First-principles data

| compound | space group | case | method | mean atomic volume [Å³/atom] | lab value |
|---|---|---|---|---|---|
| Pb2OFBr | Cmme | - | HSE06 | 22 | - |
| Li2Cs2SSe | P4mm | - | GGA-PBEsol | 26 | - |
| Sc2TeSe3 | P1 | - | HSE06 | 26 | - |
| Ta10NbV | C2/m | - | HSE06 | 18 | - |
| ReTa4 | R-3m | - | MACE-MPA-0 (machine-learned potential) | 17 | - |
| Co4V4SiGe3 | P-43m | - | LDA | 13 | - |
| NiFe3Mn4 | Fmm2 | - | MEAM (force field) | 12 | - |
| In3BP3Sb | Amm2 | - | r²SCAN | 24 | - |
| SnPtBaGe2 | Fmm2 | - | HSE12s+SOC | 23 | - |
| L21 AlCo2Mn | - | (001)-plane biaxial strain: +0.8% | r2SCAN+rVV10 | 11 | - |
| AlNi | Pmmn | - | LDA | 12 | AlNi (Pm-3m): volume = 11.96 Å³/atom (diffraction) |
| ZnRu4La2Si3 | P-4m2 | - | GGA-PBEsol | 17 | - |
| PbSn2Fe3 | Amm2 | - | GGA-PBEsol | 18 | - |
| ZnRh2Zr | Fm-3m | - | HSE06 | 15 | - |
| BaPd2Sn | R-3m | - | AM05 | 25 | - |
| AlIn4N5 | I-4m2 | - | GGA-PBEsol | 14 | - |
| L12 MgPt3 | - | - | PET-OMat-S (machine-learned potential) | 16 | MgPt3 (P4/mmm): volume = 14.00 Å³/atom (diffraction) |
| Nb2Ta2CN | P3m1 | (11-20)-plane biaxial strain: -1% | r2SCAN+SOC | 14 | - |
| Si3C | Pmn21 | (100)-plane biaxial strain: -1.5% | r²SCAN | 14 | - |
| FrLiHgTe2 | I-4m2 | - | GGA-PBEsol | 33 | - |
| zinc-blende SiGe | F-43m | - | GFN1-xTB (tight binding) | 23 | - |
| β1-AlCu3 | Fm-3m | - | PET-OMAD-S (machine-learned potential) | 12 | - |
| HfO2 | P42/nmc | +2% uniaxial strain along [110] | PET-OMat-S (machine-learned potential) | 11 | unstrained HfO2 (P21/c): volume = 11.53 Å³/atom (diffraction) |
| Al3InP4 | Pmm2 | - | GGA-PBEsol | 22 | - |